Calculated properties

Calculations on Rh$_{2}$PtSn (space group P4/mmm) with r²SCAN yield a cell volume per atom of 15.5 Å^3/atom.
Calculations on BaMgBiSb (space group P4/nmm) with r2SCAN+rVV10 yield a calculated E$_{g}$ of 0.00 eV.
Calculations on Cs$_{2}$NaGaI$_{6}$ (space group Fm-3m) with r2SCAN+rVV10 yield a cell volume per atom of 40.5 Å^3/atom.
Calculations on CdInBr$_{3}$ (space group Pnma) with r2SCAN+rVV10 yield a calculated E$_{g}$ of 1.40 eV.
Calculations on Y2GeCl2 (space group R-3m) with r2SCAN+rVV10 yield a total magnetic moment per atom of 0.00 Bohr magnetons per atom.
Calculations on scheelite-type SrZnF$_{4}$ with r²SCAN yield a ΔH$_{f}$ of -3.40 eV/atom.
Calculations on LiAlS$_{2}$ (space group I-42d) with r2SCAN+rVV10 yield a ΔH$_{f}$ of -1.47 eV/atom.
With r2SCAN+rVV10, we obtain for CdSiAs$_{2}$ (space group P-4m2) a total magnetic moment per atom of 0.00 Bohr magnetons per atom.
With G0W0 with spin-orbit coupling, we obtain for Zn2CsAsH2 (space group P-3m1, no. 164) a calculated E$_{g}$ of 1.77 eV.
With r2SCAN+rVV10, we obtain for SrSnP (space group P4/nmm) a cell volume per atom of 28.3 Å^3/atom.
With r²SCAN, we obtain for ZnHfF$_{6}$ (space group Fm-3m) a total magnetic moment per atom of 0.00 Bohr magnetons per atom.
With HSE06, we obtain for Ni$_{3}$MnO$_{4}$ (space group Cmmm) a total magnetic moment per atom of 0.00 Bohr magnetons per atom.
With r²SCAN, we obtain for Na$_{2}$S$_{2}$ (space group P2$_{1}$/c) (temperature: 300) a maximum directional lattice thermal conductivity at 300 K from the Boltzmann transport equation with r2SCAN of 1.90 W/m-K, a r2SCAN BTE phonon thermal conductivity κ$_{ph}$ in the direction of poorest heat conduction at 300 K of 1.27 W/m-K, a ratio of largest to smallest principal lattice thermal conductivity at 300 K from the phonon Boltzmann equation at the r²SCAN level of 1.49, an average LTC at 300 K excluding isotope scattering, from r2SCAN Boltzmann transport calculations of 1.59 W/m-K, a r2SCAN BTE mode-averaged phonon linewidth normalized by frequency at 300 K of 5.9 % and a mean free path above which phonons carry half of the heat at 300 K (Boltzmann transport, r²SCAN) of 10.6 nm.
With r2SCAN+rVV10, we obtain for cubic antiperovskite Mg$_{3}$AsN a cell volume per atom of 14.8 Å^3/atom.
With r²SCAN, we obtain for Pt$_{2}$ZnGe$_{3}$ (space group P-4m2) a ΔH$_{f}$ of -0.36 eV/atom.
Calculations on AgAuAl$_{2}$Te$_{4}$ (space group I-4) with mBJ yield a calculated difference between the lowest direct gap and the fundamental band gap in mBJ of 0.00 eV.
With r²SCAN, we obtain for Zn$_{2}$GaSbN$_{4}$ (space group I-4) a crystallographic density D$_{x}$ of 6.31 g/cm3, a decomposition energy (negative if stable) of 31 meV atom⁻¹ and a cohesive energy of 3.60 eV/atom.
Calculations on Mn$_{2}$Fe$_{2}$N (space group P4/mmm) with PBE yield a largest atomic magnetic moment of 3.21 μ_B, a net magnetization of 0.82 T and a Fermi-level spin polarization magnitude of 42 %.
Calculations on KPtP (space group P-6m2) with r²SCAN yield a total magnetic moment per atom of 0.00 Bohr magnetons per atom.
Calculations on LiGe (space group P2/m) with r²SCAN yield a cell volume per atom of 15.6 Å^3/atom. Experimentally, LiGe (I41/a) has a volume of 17.23 Å³/atom (293 K, diffraction).
Calculations on Y$_{3}$GaBr$_{3}$ (space group Pm-3m) with r2SCAN+rVV10 yield a ΔH$_{f}$ of -1.48 eV/atom.
With PBEsol, we obtain for TlFeVS4 (space group I222) a calculated smallest direct gap of 0.08 eV.
Calculations on In$_{2}$SiF$_{6}$ (space group Fm-3m) with HSE06, of the electrons alone, at long wavelengths yield a double refraction of 0.000 and a n of 1.610.
With r2SCAN, of the electrons alone, at long wavelengths, we obtain for RbVTeO$_{6}$ (space group P4$_{1}$) a n of 2.163 and a double refraction of 0.067.